Simulation summary

[M06-SX] Sr2Sc2O5 (space group C2/m): calculated band-gap energy = 5.21 eV
[r2SCAN-L] ZrRuIrSi2 (space group I-4m2), on the lattice of ZrRuCoSi2: calculated band-gap energy = 0.00 eV
[DFT-PBEsol] Co4Rh (space group I4/m): calculated band-gap energy = 0.00 eV
[B1WC] Cs2NaFeCl6 double perovskite, +2.25% shear strain between [001] and [110]: calculated band-gap energy = 2.67 eV [measured: Cs2NaFeCl6 (Fm-3m): optical gap 2.48 eV (at 90 K, by optical absorption, on a single crystal)]
[DFT (r2SCAN)] Pd3Ag2AuO6 (space group P2/m): calculated band-gap energy = 0.00 eV
[DFT (r2SCAN)] GeSiO4 (space group P222_1): calculated band-gap energy = 5.32 eV
[DFT (r2SCAN)] Au2CdSiSeTe3 (space group Cm): calculated band-gap energy = 0.36 eV
[hybrid DFT (HSE06)] MgCuP (space group P4/nmm): calculated band-gap energy = 0.66 eV
[hybrid DFT (HSE06)] Cs2SnHgBr6 (space group R-3), +2.4% biaxial strain in the (0001) plane: calculated band-gap energy = 0.92 eV
[MGGAC] Ba2SrAs2 (space group P-3m1): calculated band-gap energy = 0.95 eV
[DD-r2SCANH] BeHgZn2S4 (space group I-42m): calculated band-gap energy = 3.19 eV
[M05] YInGe2O7 (space group C2): calculated band-gap energy = 5.84 eV
[PBE0] Cs2Pd2PtSe4 (space group Fmmm): calculated band-gap energy = 2.53 eV
[DD-r2SCANH+SOC] BiScF6 (space group R-3): calculated band-gap energy = 8.34 eV
[r2SCAN+D3(BJ)] gamma′-GaSe, at 3 GPa: calculated band-gap energy = 1.14 eV [measured: GaSe (β) at ambient pressure: band gap 2.1 eV (single crystal)]
[PBEsol+DMFT] MnFe2Rh (space group I4/mmm): calculated band-gap energy = 0.00 eV
[B3LYP] CaMgSe2 (space group P4/mmm): calculated band-gap energy = 2.51 eV
[DD-r2SCANH] Rb2OsO2F4 (space group C2/m): calculated band-gap energy = 5.76 eV
[RS-DDH+SOC] Sr4Li3AgAs4 (space group Imm2): calculated band-gap energy = 1.38 eV
[hybrid DFT (HSE06)] Ga3PSb2 (space group I-4m2), at 0.5 GPa: calculated band-gap energy = 0.90 eV
[r2SCANh] ZrTi2O6 (space group Cm): calculated band-gap energy = 4.35 eV
[DFT (r2SCAN)] thortveitite-type Sc2Ge2O7: calculated band-gap energy = 5.07 eV
[hybrid DFT (HSE06)] Cu2SiO4 (space group I-42d) (remark: doubtful): calculated band-gap energy = 2.50 eV
[hybrid DFT (HSE06)] scheelite CaWO4: calculated band-gap energy = 5.17 eV